First-principles data

When SrB2Se4 (R-3) is calculated with r²SCAN+rVV10, the bulk modulus is 28 GPa.
When the V-Mo-Ir compound VMoIr2 (P4/mmm) is calculated with r2SCAN, the electrons per atom (filled shells, V 3d) is 3.8, the band centre from the Fermi level (filled shells, V 3d) is -1.95 eV, the electrons per atom (filled shells, Mo 4d) is 5.2, the band centre from the Fermi level (filled shells, Mo 4d) is -2.96 eV, the electrons per atom (filled shells, Ir 5d) is 7.9 and the band centre from the Fermi level (filled shells, Ir 5d) is -3.49 eV.
We ran r2SCAN on Sc2Pd2Ga3 (C2/m) and found that its unscreened plasma energy of free electrons is 4.11 eV, its least unscreened plasma energy over polarisations is 3.02 eV, its lowest plasmon is 13.57 eV, its plasmonic quality −ε1/ε2 at 633 nm is 0.35, its sunlight absorbed by an opaque piece is 39 % and its daylight through a 10 nm film is 32 %.
We ran r²SCAN+rVV10 on Ra2P2S6 (P21/c) and found that its volume is 26.3 Å³/atom.
We ran r2SCAN on the Mo-Al compound MoAl3 (Immm) and found that its volume is 15.0 Å³/atom. Experiment gives MoAl3 (Cm) a volume of 15.11 Å³/atom (diffraction).
We ran r2SCAN on the calcium manganese arsenide CaMn2As2 (I4/mmm) and found that its distance to the next valence band of its spin is 0.33 eV.
We ran r2SCAN on Ta4GaC2S (P-6m2) and found that its permittivity at 633 nm (ε1) is -7.6 and its permittivity at 633 nm (ε2) is 18.
When the Ni-Ir-Zn compound NiIr2Zn3 (Cmmm) is calculated with r2SCAN, the colour CIELAB (L*) is 78, the colour CIELAB (a*) is 0.00, the colour CIELAB (b*) is 3 and the colour CIELAB (C*) is 4.
We ran r2SCAN on inverse perovskite Sc3AlC and found that its field gradient Vzz (Sc) is -10.4 ×10²¹ V/m², its field gradient's asymmetry (Sc) is 0.00, its quadrupole coupling size (Sc) is 55.1 MHz, its highest NQR line (Sc) is 11.8 MHz, its field gradient Vzz (Al) is 0.00 ×10²¹ V/m² and its field gradient Vzz (C) is 0.00 ×10²¹ V/m².
When the copper niobium selenide CuNb3Se6 (P6_3/mcm) is calculated with r2SCAN, the absorption of a small sphere in water (400 to 700 nm) is 8.7 μm²/μm³ and the absorption of a small sphere in water (700 to 1350 nm) is 2.2 μm²/μm³.
We ran r2SCAN on the Mn-Pd-In compound MnPd4In (C2/m) and found that its log moment slope with log volume is 0.26 and its hydrostatic bulk modulus is 150 GPa.
When the Mg-Ag-Zn compound Mg2Ag2Zn3 (C2/m) is calculated with r2SCAN, the formation energy is -0.10 eV/atom.
We ran r2SCAN on the Nb-V-Cr compound Nb6VCr (I4/mmm) and found that its mean Bader basin volume (Nb) is 17.7 Å³, its mean Bader basin volume (V) is 13.7 Å³ and its mean Bader basin volume (Cr) is 15.4 Å³.
When RaLa2F8 (C2/m) is calculated with r2SCAN, the mean Bader basin volume (Ra) is 27.1 Å³, the mean Bader basin volume (La) is 17.6 Å³ and the mean Bader basin volume (F) is 14.9 Å³.
We ran r²SCAN+rVV10 on the cesium silver manganese selenide CsAgMnSe2 (I-4m2) and found that its calculated least direct gap is 1.99 eV.
We ran r²SCAN+U on MnPO4 (C2/c) and found that its Curie temperature is 37 K, its mean field temperature is 46 K, its Curie Weiss temperature is 46 K, its magnon bandwidth is 10 meV, its spin wave stiffness is 22 meV Å² and its exchange stiffness is 0.53 pJ/m. In experiments on MnPO4 (phase not stated), the Curie-Weiss temperature is -53 K.
When K3Gd(PO4)2 (P21/m) is calculated with r²SCAN + spin-orbit coupling, the spin magnetisation is 0.41 T. Experiment gives it a saturation moment per atom of 0.4807 μB (powder, in a saturating field, 1.8 K, saturation of M(H) up to 7 T).
We ran r²SCAN+rVV10 shifted to the HSE06 gap on Ba3NbP3O (Pnma) and found that its refractive index at long wavelengths is 2.68, its electronic permittivity is 7.16, its refractive index at 589 nm is 3.64, its birefringence at long wavelengths is 0.388, its birefringence at 589 nm is 1.238 and its onset of direct absorption at 1 per μm is 1.93 eV.
When the tantalum silicide Ta5Si (Cmmm) is calculated with r2SCAN, the states at Fermi level with spin-orbit coupling is 0.56 per eV per atom and the cohesive energy with spin-orbit coupling is 7.20 eV/atom.
We ran r2SCAN on Mn4GeSe8 (R-3m) and found that its band centre from the Fermi level (filled shells, Se 4p) is -3.19 eV.
We ran r2SCAN on the Y-Pd-In compound YPdIn3 (Pnma) and found that its electrons per atom (filled shells, Y 4d) is 2.0, its band centre from the Fermi level (filled shells, Y 4d) is -1.98 eV, its electrons per atom (filled shells, Pd 4d) is 9.3, its band centre from the Fermi level (filled shells, Pd 4d) is -3.52 eV, its electrons per atom (filled shells, In 5s) is 1.1 and its band centre from the Fermi level (filled shells, In 5s) is -5.85 eV.
When SrCaSn2O6 (Pmc21) is calculated with r2SCAN, the volume is 12.8 Å³/atom.
When the silver magnesium fluoride AgMgF3 (R-3c) is calculated with r2SCAN, the electron effective mass is 0.49 m_e.
When the magnesium cobalt oxide MgCoO3 (P-1) is calculated with r²SCAN+U, the formation energy is -1.76 eV/atom.
We ran r2SCAN on the Ba-Ca-Mg compound Ba2CaMg9 (R-3m) and found that its nearest neighbours (Mg–Mg) is 3.07 Å, its nearest neighbours (Ca–Mg) is 3.68 Å and its nearest neighbours (Ba–Mg) is 3.75 Å.
When the Sr-Mg compound Sr2Mg (P4/mmm) is calculated with r2SCAN, the nearest neighbours (Sr–Mg) is 3.63 Å and the nearest neighbours (Sr–Sr) is 4.14 Å.
We ran r2SCAN on the Y-Al compound Y5Al (Cmmm) and found that its formation energy is -0.08 eV/atom.
We ran r2SCAN on Sr2LaNbN4 (Pmn21) and found that its gap slope with pressure is -12.4 meV/GPa, its calculated gap slope with log volume is 0.97 eV and its hydrostatic bulk modulus is 77.7 GPa.
When ScMg3Zn8 (R3m) is calculated with r2SCAN, the states at the Fermi level per eV per atom of its element (Sc 3d) is 1.21 and the states at the Fermi level per eV per atom of its element (Zn 3d) is 0.009.
We ran HSE06 on the potassium nickel palladium oxide K3NiPd2O6 (C2/m) and found that its sizes of the largest moments within atomic spheres (Ni) is 1.71 μB and its sizes of the largest moments within atomic spheres (Pd) is 0.32 μB.
We ran r²SCAN+rVV10 shifted to the HSE06 gap on RbLiY2Se4 (Cmcm) and found that its refractive index at long wavelengths is 2.35, its electronic permittivity is 5.53, its refractive index at 589 nm is 2.51, its birefringence at long wavelengths is 0.050, its birefringence at 589 nm is 0.075 and its onset of direct absorption at 1 per μm is 2.80 eV.
When the platinum copper boride Pt6Cu2B (Fm-3m) is calculated with r2SCAN, the reflectance (450 nm) is 57 %, the reflectance (550 nm) is 62 %, the reflectance (633 nm) is 70 % and the reflectance (650 nm) is 69 %.